Calculated properties

When the (10-11) Ga1 N1 Ti1 V1 surface (P-3m1) is calculated with r2SCAN, the γ_surf is 1.95 J/m^2.

We ran r2SCAN on the (001) Ge1 In4 S3 surface (I4/mmm) and found that its γ_surf is 0.34 J/m^2.

When the (10-11) surface of MnFe3Si4 (R3) is calculated with r2SCAN, the γ_surf is 1.95 J/m^2.

We ran r2SCAN on the (131) Au1 La1 Pd1 surface (Cmcm) and found that its γ_surf is 0.91 J/m^2.

When Tl2LaBr5 (Pnma) is calculated with G0W0 from HSE06, the min. Eg^dir (G0W0, HSE06 start) is 5.28 eV and the difference between the lowest direct and fundamental band gaps (E_dir − Eg) from G₀W₀ on top of HSE06 is 0.00 eV.

When CHCl3 (Pnma) is calculated with derived from diffusion Monte Carlo on cohesion (with LDA's fixed nodes) and from the RPA on formation and cohesion (on r2SCAN's orbitals), the RPA underbinding in the cohesive energy is 0.19 eV atom⁻¹.

When Cs1 Li1 S4 Y2 (Cmcm) is calculated with r2SCAN+rVV10, the V/N is 24.5 A^3/atom.

We ran r2SCAN on YTh2Si2 (P4/mbm) and found that its modulus of rigidity (G) is 52 GPa and its Young's modulus E is 131 GPa.

When Mg2 Si2 Th1 (P4/mmm) is calculated with derived from the RPA on the volume (on r2SCAN's orbitals), the RPA partial density of Th is 3.78 g/cm³.

We ran r2SCAN on CuVO3 (Im-3) and found that its largest atomic magnetic moment is 0.54 μ_B, its saturation magnetization is 0.00 T and its absolute DOS spin polarization at EF is 100 %.

We ran HSE06, with r2SCAN's spin-orbit correction on As2Se3 (C2/m) and found that its calculated bandgap of the PV cell absorber is 1.04 eV. When As2Se3 (amorphous) is measured, the optical gap is 1.7 eV (optical absorption edge).

We ran r2SCAN+rVV10 on the (010) S4 Sn1 Sr2 surface (Ama2) and found that its γ_surf is 0.58 J/m^2.

When CaAlO(BO3) (Ccc2) is calculated with derived from diffusion Monte Carlo on cohesion (with LDA's fixed nodes) and from the RPA on formation and cohesion (on r2SCAN's orbitals), the RPA underbinding in the cohesive energy is 0.30 eV atom⁻¹.

When chalcopyrite AgAlS2 (I-42d) is calculated with r2SCAN+rVV10, the formation energy is -0.90 eV atom⁻¹.

When Sm2MnTiO6 (P21/c) is calculated with r2SCAN+U (remark: 4f moments left out), the largest atomic magnetic moment is 4.17 μ_B, the saturation magnetization is 0.00 T and the energetic preference for ferromagnetism over the lowest-lying alternative ordering is -3 meV per magnetic atom.

We ran r2SCAN+rVV10 on 1T-CrTe2 (remark: the magnetic order is undecided) and found that its magnetic moment per atom is 0.85 μB per atom. Measurements on it find a saturation moment per atom of 0.7 μB (magnetisation).